Computed values

crystal; space group; case; method; remark; result; experiment
InSc4N5; R-3m, rhombohedral; -0.5% uniaxial strain along [11-20]; LDA; -; "elastic strain energy 0.378 meV/atom; uniaxial stress (tension positive) -1.970 GPa"; -
rock-salt LaN; Fm-3m; +3% biaxial strain in the (001) plane; MACE-MPA-0 (machine-learned potential); -; average volume per atom 19.3 Å³ per atom; unstrained LaN (Fm-3m): volume 18.50 Å³/atom (diffraction)
wurtzite GaN; P63mc; -; GGA-PBE; -; average volume per atom 11.7 Å³ per atom; volume 11.52 Å³/atom (diffraction)
B3 AlP; -; -; GFN1-xTB (tight binding); without LO-TO splitting; highest optical phonon frequency at Γ 369 1/cm; zone-centre TO phonon 54.6 meV (300 K)
rutile SnO2; P42/mnm; -; LDA+U; -; me* 0.14 m_e; electron mass 0.3 m_e (density-of-states)
TaNb2BiO10; P-4; -; GGA-PBEsol; -; E_f -2.18 eV atom⁻¹; -
Sn2CdSr; Amm2, orthorhombic; -; GGA-PBEsol; -; "density 6.148 g/cc; mean nearest-neighbor separation 3.071 Å; a 4.419 Å; lattice parameter b 4.591 Å; c-axis lattice parameter 11.65 Å; ⟨d⟩ from the Sr site to its 9 NNs 3.467 Å"; -
Mg3ZnO4; P4/mmm; -; HSE03; -; theoretical VBM–CBM gap 4.26 eV; -
Bi5Sb3; R3m, rhombohedral; +1.6% uniaxial strain along [11-20]; r²SCAN; -; mean strain normal to the load axis -0.618 %; -
SnSi7C8; P3m1; -; PET-OMat-S (machine-learned potential); -; elastic stiffness c44 118.1 GPa; -
HfSnSi2O8; Imm2, orthorhombic; +1.6% biaxial strain in the (001) plane, other dimensions held; HSE06@PBE; -; theoretical VBM–CBM gap 4.61 eV; -
TiSi2; Immm, orthorhombic; -; RPBE; -; average volume per atom 14.4 Å³ per atom; TiSi2 (Fddd): volume 14.14 Å³/atom (diffraction)
Al4Te2SeS; P3m1, trigonal; -0.8% biaxial strain in the (0001) plane; PBE+D3(BJ); -; average volume per atom 26.3 Å³ per atom; -
SiGe; R3m, rhombohedral; +1% biaxial strain in the (11-20) plane, other dimensions held; r²SCAN; -; harmonic mean of the directional hole effective masses 0.139 m_e; -
Sb6TeSe5; P3m1, trigonal; -; PBE+D3(BJ); -; E_f -0.21 eV atom⁻¹; -
Al2AsSb; P3m1, trigonal; -; GGA-PBEsol; without LO-TO splitting; highest optical phonon frequency at Γ 368 1/cm; -
SnAl2Zr; Pmm2, orthorhombic; -; MS2; doubtful; mean Fermi velocity ⟨vF⟩ 4.889 10⁵ m/s; -
HgF2; Fm-3m; -; PBE+D3(BJ); doubtful; average high-frequency dielectric constant 3.920; -
Li6O2ClBr; P4/mmm; +2% biaxial strain in the (001) plane; LDA; -; theoretical minimum direct energy gap 4.388 eV; -
Pt4Si3Ge; Pm; +3% biaxial strain in the (001) plane; r²SCAN; -; "a 5.839 Å; lattice parameter b 3.732 Å; c-axis lattice parameter 5.850 Å; density 12.21 g/cc; mean nearest-neighbor separation 2.428 Å; shortest bond length from Pt to its first coordination sphere 2.404 Å"; -
Ni2Pd5Co3; P3m1, trigonal; at 5 GPa; GGA-PBE; -; magnetic moment 0.84 μ_B/atom; -
Ru; -; -; GGA-PBEsol; -; "elastic stiffness c13 187.8 GPa; elastic stiffness c33 714.2 GPa; elastic stiffness c44 207.9 GPa; ν (Hill average) 0.238; longitudinal sound velocity vl (polycrystalline) 7.116 km/s; isotropic aggregate VS 4.172 km/s"; C13 168 GPa (hexagonal, single crystal, 298 K), C33 626 GPa (single crystal, 295 K, picosecond acoustics), C44 181 GPa (hcp, 300 K), Poisson's ratio 0.251 (hcp), longitudinal speed of sound 6530 m/s, transverse speed of sound 3740 m/s (hcp)
MgZnO2; Pmc21; -0.8% uniaxial strain along [100]; LDA; -; me* 0.27 m_e; -
GeSiO4; Cmmm; -; PET-OMat-S+D3(BJ) (machine-learned potential); -; average volume per atom 8.7 Å³ per atom; -
Ge; -; -; PET-OMat-S (machine-learned potential); -; average volume per atom 24.0 Å³ per atom; volume 22.64 Å³/atom (298 K, diffraction)
RuRh3Co2; C2/m; -1.2% biaxial strain in the (001) plane; GGA-PBEsol; -; "mean density of states in a window of roughly ±0.2 eV centred on EF 1.453 states/eV per atom; DOS spin polarization near EF 5.66 %; largest atomic spin magnetic moment 0.991 Bohr magnetons; half-trace of the in-plane stress tensor (compression negative) -7.766 GPa"; -
TiZrSr2O6; P4/mmm, tetragonal; -; GGA-PBEsol; -; E_f -3.30 eV atom⁻¹; -
C11b AlCr2; -; -; GGA-PBEsol; -; E_f -0.12 eV atom⁻¹; formation enthalpy -32.7 kJ/mol (C11)
AlInPSb; P3m1, trigonal; -; GGA-PBE; -; lowest optical phonon frequency at Γ (imaginary shown as negative) 46.05 1/cm; -
Pb5Ge11; P3m1, trigonal; -; PET-OMat-S (machine-learned potential); -; bulk modulus K 42 GPa; -
zeta phase Zn13Fe; -; -0.8% biaxial strain in the (001) plane; PET-OMAD-S (machine-learned potential); -; "elastic strain energy 0.818 meV/atom; half-trace of the in-plane stress tensor (compression negative) -1.193 GPa"; -
CuI; P4/nmm, tetragonal; +2% uniaxial strain along [110]; PBE+D3(BJ); -; average volume per atom 25.5 Å³ per atom; unstrained CuI (F-43m): volume 27.74 Å³/atom (diffraction)